Computed values

Task: estimate the EAM (force field) result for TiPtAl (P63/mmc) (-1.2% uniaxial strain along [11-20]).
Answer: volume 16.5 Å³ per atom

Q: What does PET-MAD-S 1.6 (machine-learned potential) give for GeSi5 (P3m1) (at 1.5 GPa)?
A: The volume is 20.2 Å³ per atom.

Q: What does PET-OMAD-S (machine-learned potential) give for iridarsenite (IrAs2)?
A: The volume is 17.5 Å³ per atom.
When it is measured, the volume is 17.34 Å³/atom (diffraction).

Task: estimate the PET-MAD-S 1.6 (machine-learned potential) result for CdTi2C MAX phase.
Answer: volume 14.8 Å³ per atom

Q: What does MS-PBEl give for In3AsS2 (Immm)?
A: The volume is 22.9 Å³ per atom.

Q: What does HSE06 hybrid DFT give for AuCoP (P4/nmm)?
A: The volume is 13.8 Å³ per atom.

Q: What does mBEEF give for La2Cd2Sb2N (I4/mmm)?
A: The volume is 25.9 Å³ per atom.

Task: estimate the r2SCAN+SOC result for GaIn2Sc2La (I4/mmm).
Answer: volume 23.8 Å³ per atom

Q: What does r2SCAN+SOC give for Ga2Ag2La (I4/mmm)?
A: The volume is 21.0 Å³ per atom.

Q: What does HSE06 hybrid DFT give for AuInS2 (P-4m2)?
A: The volume is 24.1 Å³ per atom.

Q: What does HISS give for TaW4 (I4/m)?
A: The volume is 16.1 Å³ per atom.

Q: What does CHGNet 0.3.0 (machine-learned potential) give for BiNd2O2 (I4/mmm)?
A: The volume is 22.5 Å³ per atom.

Task: estimate the SevenNet-l3i5 (machine-learned potential) result for HoCo3B2 (P6/mmm) (+3% uniaxial strain along [11-20]).
Answer: volume 10.9 Å³ per atom
Experimentally, unstrained HoCo3B2 (P6/mmm) has a volume of 10.99 Å³/atom (diffraction).

Task: estimate the DFT-LDA result for CuY2Ca (P4/mmm).
Answer: volume 26.5 Å³ per atom

Q: What does DFT-LDA give for ordered Hg0.75Zn0.25S0.25Te0.75 (R3m) ((11-20) in-plane biaxial strain of +2.4%)?
A: The volume is 30.4 Å³ per atom.

Task: estimate the HSE06 hybrid DFT result for Ga3NAs2 (I-4m2).
Answer: volume 18.4 Å³ per atom

Task: estimate the PET-OMAD-S (machine-learned potential) result for A15 AlMo3.
Answer: volume 14.9 Å³ per atom

Task: estimate the HSE06 hybrid DFT result for wurtzite GaN (P63mc).
Answer: volume 11.4 Å³ per atom
When it is measured, the volume is 11.52 Å³/atom (diffraction).

Q: What does r2SCAN meta-GGA give for AlIn5N6 (P31m)?
A: The volume is 14.6 Å³ per atom.

Task: estimate the r2SCAN meta-GGA result for PbSnBe2P4 (I-4).
Answer: volume 20.4 Å³ per atom

Q: What does DFT (PBEsol) give for AgSn3 (R-3m)?
A: The volume is 25.1 Å³ per atom.

Q: What does PBEsol+D3(BJ) give for SbNS2F6 (C2/m) (at 3 GPa)?
A: The volume is 13.9 Å³ per atom.

Task: estimate the PET-OMAD-S (machine-learned potential) result for Li2HgGeS2Se2 (C2).
Answer: volume 22.4 Å³ per atom

Task: estimate the r2SCAN+rVV10 result for HfCdN2 (I41/amd).
Answer: volume 12.6 Å³ per atom

Q: What does HISS+SOC give for Hf3Zr (P-6m2)?
A: The volume is 23.0 Å³ per atom.

Task: estimate the r2SCAN+rVV10 result for MnRuNiGa (I-4m2).
Answer: volume 12.6 Å³ per atom

Q: What does SevenNet-l3i5 (machine-learned potential) give for Cu2V3 (I4/mmm) (remark: doubtful: it relaxed to a cell whose proportions differ from the given one's by over 8%)?
A: The volume is 13.0 Å³ per atom.

Task: estimate the MACE-MPA-0 (machine-learned potential) result for LaCa (P4/nmm).
Answer: volume 39.7 Å³ per atom

Q: What does r2SCAN meta-GGA give for CoTa2 (I4/mcm)?
A: The volume is 15.3 Å³ per atom.
In the lab, CoTa2 (I4/mcm) shows a volume of 15.49 Å³/atom (diffraction).

Task: estimate the DFT (PBEsol) result for V2O5 (Fdd2) (remark: doubtful).
Answer: volume 20.9 Å³ per atom
In the lab, V2O5 (Pmmn) shows a volume of 12.91 Å³/atom (diffraction).

Task: estimate the DFT-LDA result for CsCl-type LaIn (Pm-3m).
Answer: volume 28.6 Å³ per atom

Task: estimate the DFT (PBEsol) result for In4Al2AsPSb4 (C2).
Answer: volume 29.8 Å³ per atom